First-principles data

compound & symmetry & system & method & result & measured \\
\hline
monoclinic CrTh2VS6 & P21/c & - & r²SCAN & spin polarisation of a current along its best direction 0.0 %; largest altermagnetic splitting 0.00 eV; mean altermagnetic splitting 0.000 eV; lead of the best altermagnetic order over the best other -2.2 meV per magnetic atom & - \\
monoclinic CsAl2Cl7 & C2 & - & r2SCAN+rVV10 & volume 28.2 Å³ per atom & - \\
rhombohedral RbLuSe2 & R-3m & - & r²SCAN & volume 29.4 Å³ per atom & volume 29.06 Å³/atom (153 K, diffraction) \\
orthorhombic Na2CdSe2 & Ibam & - & HSE & magnetic moment 0.00 μB per atom & - \\
tetragonal Mg2Ti2NbN5 & I41/a & spin-unpolarized & r²SCAN & density 5.14 g/cm³; cohesive energy 5.83 eV/atom; states at Fermi level 0.30 per eV per atom & - \\
perovskite CsCaCl3 & - & - & r2SCAN0 & calculated least direct gap 8.11 eV; density 2.93 g/cm³; energy above competing phases -16 meV/atom & density 2.9 g/cm³ \\
cubic Ba2AlSbO6 & Fm-3m & - & HSE & calculated band gap 3.27 eV & - \\
monoclinic K2AgAuCl6 & C2/m & gap: HSE06, wavelength: 589, thickness: 500 & an independent-particle absorption spectrum (r2SCAN+rVV10, shifted to HSE06's gap) & calculated height of the onset of absorption above the band gap 0.10 eV; spread of the onset of absorption between polarisations 0.57 eV; absorption coefficient at 589 nm 36.90 per μm; limiting solar efficiency of a film 500 nm thick 28.9 %; birefringence at 589 nm 1.056 & - \\
cubic Rb2LiLuF6 & Fm-3m & - & HSE & calculated band gap 9.22 eV & - \\
MgB2O4 & I-4 & temperature: 1200 & PET-MAD & mean linear thermal expansion from 300 K to 1200 K in dynamics under a universal potential 9.4 10⁻⁶/K; largest less least expansion among the cell's axes, from 300 K to 1200 K, in dynamics under a universal potential 1.2 10⁻⁶/K & - \\
CaNi2CoO6 & C2/m & - & r²SCAN & formation energy -1.60 eV per atom & - \\
LiAl2B2 & R-3m & - & r²SCAN & volume 11.9 Å³ per atom & - \\
tetragonal Na2ZnH4 & I-42d & - & HSE & calculated least direct gap 4.61 eV & - \\
orthorhombic LiBaFeTe3 & Cmcm & - & r²SCAN & volume 30.9 Å³ per atom & - \\
tetragonal LiMn2O4 & - & - & r²SCAN & magnetic moment 1.00 μB per atom & - \\
hexagonal PbF4 & P6222 & - & r²SCAN & density 7.30 g/cm³; cohesive energy 3.25 eV/atom & PbF4 (I4/mmm): density 6.7 g/cm³ (293 K), cohesive energy 3.02 eV per atom (heats of formation) \\